DFT results

cubic cupric oxide (space group F-43m, #216) (uniaxial [110] strain of -1.2%) was studied in DFT (PBEsol), where its volume equals 11.0 Å³/atom. When unstrained CuO (C2/c) is measured, the volume is 10.11 Å³/atom (diffraction). Within DFT-LDA, trigonal HfZrSnTe6 (space group P3m1, #156) is found to have a density of states within about 0.2 eV of the Fermi level of 0.369 states/eV per atom. Within DFT (PBEsol), tetragonal MgTaCo2 (space group P4/mmm, #123) (under biaxial strain of +1.6% in the (001) plane, other dimensions fixed) is found to have a net moment of 0.14 μB/atom. trigonal ordered Mg0.5Hg0.5S (space group P3m1, #156) (uniaxial [1-100] strain of +2.25%, laterally clamped) was studied in PET-OMAD-S (machine-learned potential), where its lowest optical phonon at the zone centre (negative if imaginary) equals 22.53 cm⁻¹. Within DFT (r2SCAN), orthorhombic zirconium digermanide (space group Fddd, #70) is found to have a density of 7.239 g/cm³, a mean distance to the nearest neighbour of 2.733 Å, a lattice constant a of 5.264 Å, a lattice constant b of 8.993 Å, a lattice constant c of 9.167 Å and a mean distance from the Zr site to its 14 nearest neighbours of 3.075 Å. Within DFT (r2SCAN), hexagonal KIF2 (space group P63/mmc, #194) ((10-10) in-plane biaxial strain of -1.5%) is found to have a volume of 25.4 Å³/atom. hexagonal yttrium oxide (space group P-3m1, #164) (uniaxial [1-100] strain of +2.25%) was studied in DFT (r2SCAN), where its energy relative to the unstrained cell equals 1.612 meV/atom and its uniaxial stress, positive in tension equals 1.586 GPa. tetragonal MoFe2InN (space group P4/mmm, #123) was studied in DFT (r2SCAN), where its density equals 8.710 g/cm³, its mean distance to the nearest neighbour equals 2.154 Å, its lattice constant a equals 3.949 Å, its lattice constant c equals 4.114 Å and its mean distance from the In site to its 12 nearest neighbours equals 2.832 Å. trigonal Sc2O2Se (space group P-3m1, #164) was studied in hybrid DFT (HSE06), where its calculated band gap equals 2.13 eV. monoclinic Hf2Nb2PdIn (space group Pm, #6) was studied in DFT-LDA, where its density of states within about 0.4 eV of the Fermi level equals 0.831 states/eV per atom. Within PET-MAD-S 1.6 (machine-learned potential), cubic Si3P4 (space group Fd-3m, #227) is found to have a volume of 17.0 Å³/atom. Within DFT (PBEsol), cubic strontium hexafluorotitanate (space group Fm-3m, #225) (at the lattice parameters of SrGeF6) is found to have a calculated smallest direct gap of 5.036 eV. Within PET-MAD-S 1.6 (machine-learned potential), Sc2Al3AgSe8 (space group Imm2) is found to have a transverse speed of sound in a polycrystal of 2.146 km/s and an elastic Debye temperature of 251.8 K. orthorhombic BaSr3AsGe3 (space group Pmm2, #25) was studied in DFT (r2SCAN), where its density of states within about 0.2 eV of the Fermi level equals 0.506 states/eV per atom. Within DFT (PBEsol), tetragonal CaSiO2S (space group P4mm, #99) is found to have a calculated smallest direct gap of 1.334 eV. Within HSE06+D3, α-nitrogen (space group Pa-3, #205) (pressure: 1 GPa) is found to have a calculated smallest direct gap of 9.365 eV. In the lab, N2 (Pa-3) shows an optical gap of 8.5 eV (film, 6 K, VUV absorption).